First-principles data

| Formula | Space group | System | Functional | Remark | Result | experiment |
|---|---|---|---|---|---|---|
| orthorhombic ZnSb | Pbca | - | BLYP | - | bulk modulus K 35 GPa | bulk modulus 54.75 GPa (single crystal, 300 K, Hill average of ultrasonic elastic constants) |
| B2 NiTi | Pm-3m, cubic | using the r²SCAN-relaxed structure | RPA | from hcp Ti | formation energy from the elements -0.33 eV atom⁻¹ | formation enthalpy -67 kJ/mol (B2) |
| cubic PrH<sub>2</sub> | - | - | rVV10 | - | average volume per atom 14.5 Å^3/atom | volume 13.80 Å³/atom (diffraction) |
| Pb<sub>2</sub>NbO<sub>8</sub>Se<sub>2</sub>Cl | P2<sub>1</sub>, monoclinic | - | AM05 | - | length of lattice vector a 8.808 Å; lattice parameter b 5.439 Å; c 10.842 Å; β 112.73 degrees | - |
| livingstonite HgSb<sub>4</sub>S<sub>8</sub> | - | - | RPBE | it relaxed far from the starting structure | ε<sub>inf</sub> 3.99 | electronic permittivity 7 (livingstonite, 295 K) |
| gamma′-Fe<sub>4</sub>N | - | - | MS2 | - | average volume per atom 10.8 Å^3/atom | Fe4N (P-43m): volume 10.89 Å³/atom (diffraction) |
| B2 TlCl | - | - | PBE0 | - | calculated smallest direct band-gap energy E<sub>g</sub>,dir 3.58 eV | smallest direct gap 3.41 eV (CsCl structure, 4.2 K, X6+ to X6-) |
| FeK<sub>2</sub>Ge<sub>3</sub>Se<sub>8</sub> | P2<sub>1</sub>, monoclinic | - | vdW-DF3-opt2 | - | average volume per atom 27.9 Å^3/atom | volume 28.22 Å³/atom (153 K, diffraction) |